Simulation summary

- PbSi7C8 (P3m1, trigonal): PET-OMat-S (machine-learned potential) average volume per atom 11.4 Å3/atom
- tetragonal PbTiO3 (P4mm): PBE average volume per atom 14.1 Å3/atom [expt.: volume = 12.67 Å³/atom (158 K, diffraction)]
- YInGa2N4 (Cm, monoclinic): PET-OMat-S (machine-learned potential) average volume per atom 12.3 Å3/atom
- GeSc2Se2Te2 (I-4m2, tetragonal): r2SCAN average volume per atom 26.2 Å3/atom
- NiCu7 (C2/m, monoclinic), (001) biaxial strain, ε = +1.2%: PBEsol average volume per atom 11.4 Å3/atom
- AuCu3-type YIn3 (Pm-3m, cubic): PBE average volume per atom 25.2 Å3/atom [expt.: volume = 24.33 Å³/atom (diffraction)]
- PbTiO2Se (P4mm, tetragonal): PBEsol average volume per atom 17.4 Å3/atom
- Pb2STe (P4/mmm): PET-OMat-S (machine-learned potential) average volume per atom 31.5 Å3/atom
- goethite (HFeO2) (Pnma, orthorhombic), (010) biaxial strain, ε = +2%: SevenNet-0 (machine-learned potential) average volume per atom 9.2 Å3/atom [expt.: unstrained HFeO2 (Pnma): volume = 8.55 Å³/atom (298 K, diffraction)]
- Hg2MgSeTe2 (I-4m2, tetragonal): PBEsol average volume per atom 32.3 Å3/atom
- RuCuNi (P3m1): PBE average volume per atom 12.4 Å3/atom
- CdGe2SnTe5 (P3m1): rev-vdW-DF2 average volume per atom 28.7 Å3/atom
- ordered Si0.5Ge0.5 (C2/c, monoclinic): MACE-MPA-0 (machine-learned potential) average volume per atom 21.7 Å3/atom
- rorisite (CaFCl) (P4/nmm, tetragonal): PET-MAD-S 1.6 (machine-learned potential) average volume per atom 17.2 Å3/atom [expt.: volume = 17.23 Å³/atom (diffraction)]
- LiFeC2O6 (R32, rhombohedral), -0.75% [0001] uniaxial strain: PET-OMat-S (machine-learned potential) average volume per atom 10.0 Å3/atom
- K4AlTaCl12 (R-3m, rhombohedral), (10-10) biaxial strain, ε = +2.4%: PBEsol average volume per atom 27.3 Å3/atom
- ordered Ge0.8Si0.2 (Imma, orthorhombic), (010) biaxial strain, ε = -1.5%: GFN1-xTB (tight binding) average volume per atom 23.4 Å3/atom
- rock-salt TlBr (Fm-3m): r2SCAN average volume per atom 37.3 Å3/atom [expt.: TlBr (Pm-3m): volume = 31.52 Å³/atom (diffraction)]
- Mo2N (R-3m): LAK average volume per atom 12.4 Å3/atom [expt.: Mo2N (I41/amd): volume = 11.76 Å³/atom (diffraction)]
- PbBi2S2Te2 (R-3m): LDA average volume per atom 28.9 Å3/atom
- PtAu (R-3m): r2SCAN average volume per atom 16.3 Å3/atom
- YGa3 (Pm-3m, cubic): rev-vdW-DF2 average volume per atom 19.2 Å3/atom
- GaIn2BN4 (P3m1, trigonal): PET-OMAD-S (machine-learned potential) average volume per atom 12.1 Å3/atom
- CuGaS2 (R-3m, rhombohedral): LDA average volume per atom 15.0 Å3/atom [expt.: CuGaS2 (I-42d): volume = 18.72 Å³/atom (diffraction)]